Computed values

CdAl2S4 (I-4, No. 82), Ga_Al (site 1 of 2), 1 in 10 by DFT (LDA) → cell parameter a 5.447 Å, c-axis length 10.10 Å, average of the 4 shortest interatomic distances from the doping site 2.267 Å, relative change in volume per atom 0.019 %
Pb4CdSnTe6 (P-3m1, No. 164), In_Pb (site 2 of 2), 1 in 12 by DFT-PBE → cell parameter a 4.570 Å, c-axis length 22.31 Å, average of the 6 shortest interatomic distances from the doping site 3.200 Å, relative change in volume per atom -0.666 %
CoAgAs4 (R-3m, No. 166), Ge_As (10-fold site), 6.25% Ge by DFT-PBE → cell parameter a 4.208 Å, c-axis length 21.80 Å, average of the 10 shortest interatomic distances from the doping site 2.787 Å, relative change in volume per atom -0.243 %
paraelectric SbSI by r2SCAN+D3(BJ) → cell parameter a 8.641 Å, unit-cell parameter b 4.080 Å, c-axis length 10.25 Å [experimental value: a = 8.49, b = 4.16, c = 10.1 Å (diffraction, on the paper's own axes)]
InGaNAs (P3m1, No. 156) by DFT-PBEsol → cell parameter a 3.746 Å, c-axis length 6.187 Å, theoretical density 6.039 g/cc, average nearest-neighbor distance 2.131 Å, minimum interatomic distance 1.948 Å
WMoSe2Te2 (P3m1, No. 156) by r2SCAN+D3(BJ) → cell parameter a 3.417 Å, c-axis length 13.60 Å
Si4Ge3C (P-43m), Al substituting for Si, 12.5% Al by DFT-PBE → cell parameter a 5.315 Å, average distance from the dopant site to its nearest neighbor 2.038 Å, relative change in volume per atom 0.873 %
Sn6C5Ge (P3m1, No. 156), As_C (site 5 of 5), 1 in 15 by r2SCAN+rVV10 → cell parameter a 3.690 Å, c-axis length 18.64 Å, average of the 4 shortest interatomic distances from the doping site 2.591 Å, relative change in volume per atom 3.873 %
chloromagnesite (MgCl2) by r2SCAN+D3(BJ) → cell parameter a 3.608 Å, c-axis length 17.42 Å, theoretical density 2.415 g/cc, average nearest-neighbor distance 2.491 Å, avg. interlayer spacing 5.805 Å [experimental value: a = 3.632, c = 17.795 Å, density = 2320 kg/m³, or 2.32 g/cm³ (hexagonal, 298 K)]
FeCo5 (Cm, No. 8), Ru_Co (site 6 of 10), 10% Ru by DFT-PBEsol → cell parameter a 12.88 Å, unit-cell parameter b 2.491 Å, c-axis length 9.103 Å, average of the 12 shortest interatomic distances from the doping site 2.496 Å
ZnSiN2 (P3m1) by DFT (LDA) → cell parameter a 3.024 Å, c-axis length 5.161 Å
SrZnNF (P4/nmm, No. 129) by DFT-PBEsol → cell parameter a 3.660 Å, c-axis length 8.370 Å
Li4Zn4As3P (P-43m) by DFT-PBEsol → cell parameter a 5.829 Å
Na2ZnSe2 (Ibam, No. 72) by DFT-PBE → cell parameter a 6.704 Å, unit-cell parameter b 11.73 Å, c-axis length 6.224 Å [experimental value: a = 6.628 Å (300 K, powder XRD, on the paper's own axes)]
defect chalcopyrite CdAl2Te4 (I-4, No. 82), Ag_Cd, 1 in 5 by DFT (LDA) → cell parameter a 6.036 Å, c-axis length 11.71 Å, average of the 4 shortest interatomic distances from the doping site 2.710 Å, relative change in volume per atom -1.181 %
Zr2CS MAX phase (P63/mmc), Hf substituting for Zr, 6.25% Hf by DFT-r2SCAN → cell parameter a 3.425 Å, c-axis length 12.18 Å, average of the 3 shortest interatomic distances from the doping site 2.288 Å, relative change in volume per atom -0.256 %
InGa3As4 (Amm2), Al substituting for Ga (site 1 of 2), 1 in 12 by DFT-r2SCAN → cell parameter a 4.083 Å, unit-cell parameter b 8.185 Å, c-axis length 11.57 Å, average of the 4 shortest interatomic distances from the doping site 2.468 Å, relative change in volume per atom -0.001 %
YAuCu4 (F-43m, No. 216), Sc_Y, 1 in 4 by DFT-PBE → cell parameter a 7.108 Å, average of the 16 shortest interatomic distances from the doping site 2.943 Å, relative change in volume per atom -1.592 %
HfZrSi2O8 (I-4m2, No. 119) by DFT-PBE → cell parameter a 6.648 Å, c-axis length 6.019 Å
galaxite (MnAl2O4), Bi_Mn, 1 in 8 by DFT-r2SCAN → cell parameter a 8.258 Å, average of the 4 shortest interatomic distances from the doping site 2.203 Å, relative change in volume per atom 2.538 %
HfZrS3Se (Pm), Cl substituting for S (site 3 of 3), 1 in 12 by PBE+D3(BJ) → cell parameter a 5.884 Å, unit-cell parameter b 3.635 Å, c-axis length 6.281 Å, average of the 3 shortest interatomic distances from the doping site 2.689 Å, relative change in volume per atom -0.011 %
Ti3SeS2 (P-6m2, No. 187), vanadium atom occupying a titanium lattice site (next to 3 S and 3 Se), 8.33% V by DFT-PBE → cell parameter a 3.312 Å, c-axis length 9.801 Å, average of the 6 shortest interatomic distances from the doping site 2.507 Å, relative change in volume per atom -0.853 %
Ba3Ti2SnO9 (Cmm2, No. 35), N_O (next to 2 Sn), 11.1% N by DFT-r2SCAN → cell parameter a 5.709 Å, unit-cell parameter b 17.18 Å, c-axis length 4.154 Å, average of the 2 shortest interatomic distances from the doping site 2.077 Å, relative change in volume per atom 1.537 %
CdZn3S2Se2 (P3m1, No. 156) by DFT-PBE → cell parameter a 4.031 Å, c-axis length 13.26 Å
MnSbSe2I (C2/m, No. 12) by DFT-PBEsol → cell parameter a 13.09 Å, unit-cell parameter b 4.002 Å, c-axis length 9.851 Å, theoretical density 5.942 g/cc, average nearest-neighbor distance 2.662 Å, lattice angle β of the conventional cell 91.58 deg [experimental value: a = 13.319, b = 4.036, c = 10.105 Å (153 K, X-ray diffraction, on the paper's own axes)]
corundum-type In2O3 (R-3c), Mo substituting for In, 1 in 16 by DFT-r2SCAN → cell parameter a 5.505 Å, c-axis length 14.54 Å, average of the 6 shortest interatomic distances from the doping site 2.135 Å, relative change in volume per atom -0.302 %
Na3As-type Na3Sb by DFT-r2SCAN → cell parameter a 5.326 Å, c-axis length 9.487 Å [experimental value: a = 5.366 Å (Na3As type)]
HfTa4C5 (Immm, No. 71) by DFT-PBE → cell parameter a 3.186 Å, unit-cell parameter b 4.512 Å, c-axis length 15.93 Å
In3Al2N5 (R3m), Pb substituting for In (site 2 of 3), 1 in 12 by DFT-PBE → cell parameter a 3.387 Å, c-axis length 42.19 Å, average of the 4 shortest interatomic distances from the doping site 2.248 Å, relative change in volume per atom 1.194 %
Bi2Sb2SeTe5, sheet by DFT-PBEsol → cell parameter a 4.247 Å, unit-cell parameter b 7.358 Å, vertical distance between the top and bottom atoms 7.421 Å
K2CaC2O6 (R-3m), Al substituting for C, 25% Al by DFT-r2SCAN → cell parameter a 5.538 Å, c-axis length 18.09 Å, average of the 3 shortest interatomic distances from the doping site 1.670 Å, relative change in volume per atom 6.101 %
CdZnSeTe (R3m, No. 160), Cl_Se, 1 in 7 by DFT-PBE → cell parameter a 4.406 Å, c-axis length 21.51 Å, average of the 4 shortest interatomic distances from the doping site 2.792 Å, relative change in volume per atom 1.731 %